Computed values

Formula; Space group; measured; Functional; Remark; Mean atomic volume [Å^3/atom]
LiCoF₄; P2₁/c; volume 10.61 Å³/atom (diffraction); MACE-MPA-0 (machine-learned potential); not the ground state; 11.7
CaGeSi; R3m; -; PET-OMat-S (machine-learned potential); -; 23.5
ordered Hf₀.₅Zr₀.₅O₂; I4₁/a; -; MACE-MPA-0 (machine-learned potential); -; 11.5
ordered Ga₀.₅Al₀.₅Te; P3m1; -; r2SCAN+D3(BJ); -; 30.8
LuSc₃Os₈; P3m1; -; PET-OMat-S (machine-learned potential); -; 17.0
HfZrGeSiO8; I-4; -; GGA-PBE; -; 10.4
In₆AlGaN₈; Cm; -; DFT-LDA; -; 14.0
MnBi2Se2Te2; R3m; -; PBE+D3(BJ); -; 27.8